Computed values

Q: What does r²SCAN give for strontium zinc oxide in R-3m, No. 166 (remark: without LO-TO splitting)?
A: The highest phonon wavenumber at q = 0 (without LO–TO splitting) is 769 1/cm.

Task: estimate the AM05 result for NbNaK2O8 in I-42m, No. 121.
Answer: elastic stiffness c11 88.30 GPa, elastic stiffness c12 18.98 GPa, elastic stiffness c13 20.90 GPa, elastic stiffness c33 38.05 GPa and elastic stiffness c44 7.16 GPa

Q: What does GGA-PBEsol give for AlCuMg in Imma, No. 74 (at 10 GPa)?
A: The D(E) averaged from about 0.2 eV below to about 0.2 eV above EF is 0.211 states/eV per atom.

Task: estimate the rVV10 result for Ti4SSe7 in P3m1, No. 156.
Answer: atomic volume 22.1 Å³/atom

Task: estimate the MS1 result for CuRhAg2 in P4mm, No. 99.
Answer: atomic volume 14.7 Å³/atom

Task: estimate the PBEsol+DMFT result for CoInCu2Se4 in I-42m, No. 121.
Answer: maximum long-time d-shell magnetic moment in the paramagnetic phase 1.875 μB and max. instantaneous d moment 2.112 μB

Task: estimate the GGA-PBEsol result for Pt2ZnSi2 in C2/m, No. 12 (constrained to the MgPt2Si2 lattice).
Answer: D(E) averaged from about 0.2 eV below to about 0.2 eV above EF 0.349 states/eV per atom, unscreened plasma energy averaged over polarisation directions 4.393 eV and direction-averaged resistivity scaling figure of merit (ρ0λ) 15.69 10⁻¹⁶ Ω m²

In the lab, ZrGeO4 (I41/a) shows a volume of 10.41 Å³/atom (diffraction).
Task: estimate the CHGNet 0.3.0 (machine-learned potential) result for ZrGeO4 in I41/a.
Answer: atomic volume 10.9 Å³/atom

Q: What does r²SCAN give for Al3NPAs in P3m1, No. 156 (at 4 GPa)?
A: The minimum optical phonon frequency ω_min at the Γ point (imaginary modes negative) is 81.35 1/cm.

Task: estimate the r²SCAN result for AuAg2Sr in R3m, No. 160.
Answer: atomic volume 24.6 Å³/atom

Q: What does r²SCAN give for LuCsSTe in R3m, No. 160?
A: The electron effective mass m* is 0.45 m₀.

Task: estimate the HISS result for SbAlF6 in R-3, No. 148 (remark: without LO-TO splitting).
Answer: highest phonon wavenumber at q = 0 (without LO–TO splitting) 632 1/cm

Q: What does GGA-PBEsol give for lithium niobite (LiNbO2) ((11-20) in-plane biaxial strain of +2.4%, no out-of-plane cell relaxation)?
A: The strain energy is 11.54 meV per atom and the avg. in-plane stress (+ = tension) is 8.324 GPa.

Q: What does HSE give for RbKCs2SeS in I2_12_12_1, No. 24?
A: The mass density is 3.176 g/cm3, the average nearest-neighbour interatomic distance is 3.456 angstrom, the lattice parameter a is 8.067 angstrom, the unit-cell parameter b is 8.070 angstrom, the c-axis lattice parameter is 16.11 angstrom and the mean bond length at the S site for 8-fold coordination is 3.458 angstrom.

When unstrained SnAu (B8_1, P63/mmc) is measured, the band gap is 0 eV (a metal, no gap).
Task: estimate the HSE12s result for SnAu in P-6m2, No. 187 (constrained to the AuAl lattice).
Answer: theoretical band gap Eg 0.00 eV

Task: estimate the PET-OMat-S (machine-learned potential) result for In4AlP5 in Imm2.
Answer: formation energy -0.31 eV atom⁻¹